First-principles data

According to PBE, MgPb₄S₃Se₂ (#8) has a cell parameter a of 13.97 Å, a cell length b of 4.195 Å, a c of 10.45 Å, a volumetric mass density of 6.908 g/cc, an average nearest-neighbor distance of 2.819 Å and a conventional-cell β of 119.6 deg. At the PBEsol level, InGaAl₂O₆ (#164) shows a cell parameter a of 3.163 Å, a c of 11.84 Å, a volumetric mass density of 5.415 g/cc and an average nearest-neighbor distance of 1.915 Å. At the PBE level, TmCo9Sn4 (I4/mcm) shows a cell parameter a of 8.322 Å and a c of 12.19 Å. According to PBE, YAgOS (I-4m2) (at 2 GPa) has a cell parameter a of 5.191 Å, a c of 10.62 Å, a volumetric mass density of 5.681 g/cc, an average nearest-neighbor distance of 2.476 Å, a minimum first-shell distance around S of 2.596 Å and a longest S bond length in the first coordination shell of 2.658 Å. According to PBEsol, ordered In₀.₇₅Ga₀.₂₅Te (#121) has a cell parameter a of 8.264 Å, a c of 6.907 Å, a volumetric mass density of 6.510 g/cc and an average nearest-neighbor distance of 2.881 Å. According to PBE+U, Ag10CoPb3O12 (C2) has a cell parameter a of 14.17 Å, a cell length b of 10.25 Å, a c of 5.906 Å and a conventional-cell β of 114.6 deg. According to PBEsol, Li₆CdIn₅ (#156) (-2.4% isotropic strain within the (0001) plane) has a cell parameter a of 4.622 Å, a c of 11.74 Å, a volumetric mass density of 5.567 g/cc, an average nearest-neighbor distance of 2.832 Å, a minimum first-shell distance around Cd of 2.818 Å and a longest Cd bond length in the first coordination shell of 2.876 Å. According to PBEsol, WC-type molybdenum phosphide has a cell parameter a of 3.209 Å, a c of 3.173 Å, a volumetric mass density of 7.449 g/cc and an average nearest-neighbor distance of 2.439 Å. When MoP (P-6m2) is measured, a = 3.23, c = 3.207 Å (WC type, hexagonal) and the density is 7.34 g/cm³. According to PBE, Mn2Ta2O7 (Fd-3m) (remark: not the ground state) has a cell parameter a of 10.34 Å, a volumetric mass density of 7.008 g/cc, an average nearest-neighbor distance of 2.047 Å, a minimum first-shell distance around Mn of 2.239 Å and a longest Mn bond length in the first coordination shell of 2.239 Å. According to PBE, monoclinic aluminum niobate (+1% axial strain in the [100] direction) has a cell parameter a of 12.37 Å, a cell length b of 3.777 Å, a c of 6.528 Å, a volumetric mass density of 4.213 g/cc, an average nearest-neighbor distance of 1.871 Å and a minimum first-shell distance around Al of 1.866 Å. In experiments on AlNbO4 (C2/m), a = 12.156, b = 3.735, c = 6.489 Å (X-ray powder diffraction, on the paper's own axes). According to rev-vdW-DF2, a nanosheet of SnGeSeTe (uniaxial strain of -0.8% parallel to the shortest primitive vector) has a cell parameter a of 4.180 Å, a cell length b of 4.608 Å, an average nearest-neighbor distance of 2.728 Å, a separation of the outermost nuclei along the surface normal of 8.716 Å, a minimum first-shell distance around Sn of 2.740 Å and a longest Sn bond length in the first coordination shell of 3.265 Å. At the PBEsol level, NbMnIrNi (#25) (-1% axial strain in the [100] direction) shows a cell parameter a of 2.702 Å, a cell length b of 3.707 Å, a c of 5.348 Å, a volumetric mass density of 12.36 g/cc, an average nearest-neighbor distance of 2.573 Å and a minimum first-shell distance around Mn of 2.609 Å. According to PBE, Zn₂GaAl₃O₈ (#8) (-2% axial strain in the [001] direction) has a cell parameter a of 17.40 Å, a cell length b of 3.156 Å, a c of 5.293 Å, a volumetric mass density of 4.705 g/cc, an average nearest-neighbor distance of 1.913 Å and a minimum first-shell distance around Ga of 1.827 Å. At the PBE level, simple cubic bismuth (at p = 1 GPa) shows a cell parameter a of 3.252 Å, a volumetric mass density of 10.09 g/cc, an average nearest-neighbor distance of 3.252 Å, a minimum first-shell distance around Bi of 3.252 Å, a longest Bi bond length in the first coordination shell of 3.252 Å and a volumetric strain of -2.009 %. When Bi (native bismuth, R-3m) at ambient pressure is measured, the density is 9.8 g/cm³. According to r²SCAN, ordered W₀.₅Mo₀.₅N (#44) (+0.8% isotropic strain within the (010) plane) has a cell parameter a of 2.874 Å, a cell length b of 11.38 Å, a c of 4.990 Å, a volumetric mass density of 12.52 g/cc, an average nearest-neighbor distance of 2.166 Å and a minimum first-shell distance around Mo of 2.168 Å. According to PBEsol, CuSnF₆ (#148) (+1% axial strain in the [0001] direction) has a cell parameter a of 5.150 Å, a c of 14.00 Å, a volumetric mass density of 4.590 g/cc, an average nearest-neighbor distance of 1.994 Å, a minimum first-shell distance around Sn of 1.993 Å and a longest Sn bond length in the first coordination shell of 1.993 Å. Experimentally, unstrained CuSnF6 (LiSbF6 type, R-3) has a = 5.13, c = 13.82 Å.